First-principles data

PBE+U run on SrFe2F7 (C2) finished: volume per atom = 13.6 Å^3/atom
RPBE run on magnesium germanium nitride (P3m1) finished: volume per atom = 12.6 Å^3/atom
revPBE run on PtCu2 (P-3m1), +1% (0001) biaxial strain finished: volume per atom = 13.9 Å^3/atom
vdW-DF-cx run on RhCo (R-3m) finished: volume per atom = 12.3 Å^3/atom
GGA-PBEsol run on SnGeSi4O12 (C2), at 2 gigapascals finished: volume per atom = 12.8 Å^3/atom
Vashishta (force field) run on 10H-carborundum (P3m1), uniaxial strain ε = +1% along [0001] finished: volume per atom = 10.4 Å^3/atom [experiment: unstrained SiC (P3m1): volume 10.34 Å³/atom (diffraction)]
MACE-MPA-0 (machine-learned potential) run on ordered ZnS0.5Se0.5 (P3m1), uniaxial strain ε = +1.5% along [11-20] finished: volume per atom = 22.1 Å^3/atom
GGA-PBEsol run on PdMg3 (Pm-3m) finished: volume per atom = 17.9 Å^3/atom [experiment: PdMg3 (P63cm): volume 19.39 Å³/atom (293 K, diffraction)]
GGA-PBE run on cubic calcium zirconium trioxide (Pm-3m) finished: volume per atom = 14.1 Å^3/atom [experiment: volume 12.99 Å³/atom (diffraction)]
GGA-PBE run on TiNbGe2 (Amm2) finished: volume per atom = 16.8 Å^3/atom
GGA-PBEsol run on BaPbFeBiO6 (F-43m) finished: volume per atom = 13.8 Å^3/atom
r2SCAN meta-GGA run on ordered Ta0.4Nb0.6N (C2/m) finished: volume per atom = 10.8 Å^3/atom
GGA-PBEsol run on Na2NbNO6 (R32), at 7.5 gigapascals finished: volume per atom = 11.8 Å^3/atom
GGA-PBE run on Sr2RuSnO6 (P4/mcc) finished: volume per atom = 13.3 Å^3/atom
MACE-MPA-0 (machine-learned potential) run on cubic palladium diselenide, -1% (111) biaxial strain finished: volume per atom = 20.2 Å^3/atom [experiment: unstrained PdSe2 (Pbca): volume 21.20 Å³/atom (diffraction)]
GFN1-xTB (tight binding) run on ordered Si2.5Ge0.5N4 (Cc) finished: volume per atom = 11.6 Å^3/atom
GGA-PBEsol run on NaCl-type tin monoarsenide finished: volume per atom = 24.0 Å^3/atom
PBE+D3(BJ) run on PtNiTe2 (R3m), +1.5% (0001) biaxial strain finished: volume per atom = 20.8 Å^3/atom
GGA-PBE run on Ta3AlC2 (P63/mmc), -2.25% biaxial strain in the (0001) plane finished: volume per atom = 13.0 Å^3/atom [experiment: unstrained Ta3AlC2 (P63/mmc): volume 13.18 Å³/atom (293 K, diffraction)]
MACE-MPA-0 (machine-learned potential) run on Zr2AlC MAX phase (P6_3/mmc), -1% (0001) biaxial strain finished: volume per atom = 17.0 Å^3/atom
vdW-DF-cx run on Cd2AgIn (F-43m) finished: volume per atom = 20.9 Å^3/atom
PET-OMat-S (machine-learned potential) run on aluminum orthotantalate (Pbcn) finished: volume per atom = 10.3 Å^3/atom [experiment: volume 10.06 Å³/atom (diffraction)]
MACE-MPA-0 (machine-learned potential) run on VNbO4 (Cmmm) finished: volume per atom = 11.6 Å^3/atom
MACE-MPA-0 (machine-learned potential) run on Ga3AlP2Sb2 (Amm2) finished: volume per atom = 24.9 Å^3/atom
GGA-PBE run on InGaAlP3 (Imm2), -2% biaxial strain in the (001) plane finished: volume per atom = 22.1 Å^3/atom
r²SCAN+D3(BJ) run on moschelite (HgI) (I4/mmm) finished: volume per atom = 35.9 Å^3/atom [experiment: volume 35.39 Å³/atom (diffraction)]
GGA-PBEsol run on Ti3VO8 (Cmmm) finished: volume per atom = 10.2 Å^3/atom
rigid-ion Morse (force field) run on Sr2TiZrO6 (P4mm) (remark: doubtful) finished: volume per atom = 13.2 Å^3/atom
PET-OMat-S (machine-learned potential) run on ScCdSi (P-6m2) finished: volume per atom = 19.4 Å^3/atom
PET-MAD-S 1.6 (machine-learned potential) run on Ga2Al5P2As5 (R3m), uniaxial strain ε = -1.5% along [1-100] finished: volume per atom = 22.0 Å^3/atom
MACE-MPA-0+D3(BJ) (machine-learned potential) run on ordered CdS0.5Se0.5 (Cm) finished: volume per atom = 27.1 Å^3/atom
PET-MAD-S 1.6 (machine-learned potential) run on Mg2SnGeN4 (Pc), uniaxial strain ε = -2% along [001] finished: volume per atom = 12.7 Å^3/atom